RuZrPb2O6 (P4mm) was studied in MACE-MPA-0 (machine-learned potential) (remark: without LO-TO splitting), where its maximum zone-center phonon frequency (no LO-TO splitting) equals 717 cm^-1.
AuCoMn2 (P4/mmm) was studied in CHGNet 0.3.0 (machine-learned potential) (remark: not the ground state), where its volume per atom equals 14.1 A^3/atom.
ZnAg (R-3m) was studied in PBE+D4, where its volume per atom equals 15.7 A^3/atom. Experimentally, ZnAg (Pm-3m) has a volume of 15.72 Å³/atom (diffraction).
cubic potassium hexachlorotellurate(IV) (Fm-3m) (at 4 GPa) was studied in PBEsol, where its calculated electronic band gap equals 2.01 eV.
Within PBEsol, Hg6SeS2Te3 (P31m) is found to have a B0 of 47 GPa.
Within PBE, a freestanding sheet of tantalum disulphide (+2% biaxial strain in its plane) is found to have a lowest zone-center optical phonon frequency (negative if imaginary) of 207.1 cm^-1.
Within rSCAN, B3 aluminum monophosphide is found to have a volume per atom of 20.5 A^3/atom.
NaTlZn2F6 (Pmm2) (at 5 GPa) was studied in PBEsol, where its volume per atom equals 12.7 A^3/atom.
PbSnSi14 (P-42m) was studied in vdW-DF-C09 (remark: doubtful: it includes the strain energy of another functional's geometry), where its ΔEf equals 0.13 eV/atom.
Pt3S2Se4 (C2/m) was studied in rev-vdW-DF2, where its shortest S–X distance (X in the first shell) equals 2.406 Å and its maximum distance from S to its first-shell neighbors equals 2.427 Å.
Within MS2, a freestanding sheet of Sn2SSe3 is found to have a calculated electronic band gap of 1.06 eV.
A sheet of WTe2 was studied in PW91, where its calculated direct band gap equals 1.065 eV.
Ni4Pt3Ge3Si (P3m1) was studied in PBEsol, where its volume per atom equals 13.9 A^3/atom.
ZrNb4VN6 (P3m1) was studied in r²SCAN, where its calculated electronic band gap equals 0.00 eV.
Within PBEsol, Al2GaP3 (P3m1) is found to have a volume per atom of 20.4 A^3/atom.
Within r2SCAN+D3(BJ), Mo3TaS5Te3 (Pm) (+2.4% uniaxial strain along [100]) is found to have a cell length a of 5.921 Å, a lattice parameter b of 3.221 Å, a cell length c of 13.30 Å, a density of 6.625 g/cm^3, an average nearest-neighbor distance of 2.498 Å and a shortest S–X distance (X in the first shell) of 2.387 Å.
Nb2TaC3 (P-6m2) was studied in PBE (remark: doubtful: the average over energy may be far from the value at the Fermi level itself, and can even change the other way), where its electronic density of states near the Fermi level (within about 0.4 eV) equals 0.423 states/eV per atom.
Within r²SCAN, a freestanding sheet of MoWS4 (+2% biaxial strain in its plane) (remark: without LO-TO splitting) is found to have a maximum zone-center phonon frequency (no LO-TO splitting) of 445 cm^-1.
LiInO (P4/mmm) (+1.5% biaxial strain in the (001) plane) was studied in PBEsol, where its calculated electronic band gap equals 0.00 eV.
Within HSE06@PBE, AlGaPAs (Pmc21) (+2.4% shear strain between [001] and [010]) is found to have a calculated direct band gap of 2.011 eV.
SnCsClI2 (P4/mmm) (at 4 GPa) was studied in PBE, where its volume strain εV equals -14.67 %.
Within CHGNet 0.3.0 (machine-learned potential), cubic hafnium dioxide (Fm-3m) is found to have a volume per atom of 10.9 A^3/atom. In experiments on it, the volume is 11.15 Å³/atom (diffraction).
Within MACE-MPA-0 (machine-learned potential), Ti2SnCaO6 (Amm2) is found to have a Hill shear modulus of 44.37 GPa, a modulus of elasticity (Hill average) of 111.7 GPa, a Poisson's ratio from the Hill-averaged bulk and shear moduli of 0.259, an isotropic aggregate VP of 5.620 km/s, a polycrystalline transverse sound velocity of 3.205 km/s and a θD from the mean sound velocity of 445.6 K.
Within PET-MAD-S 1.6 (machine-learned potential), NbMoN2 (P4/mmm) is found to have a lowest zone-center optical phonon frequency (negative if imaginary) of -375.1 cm^-1.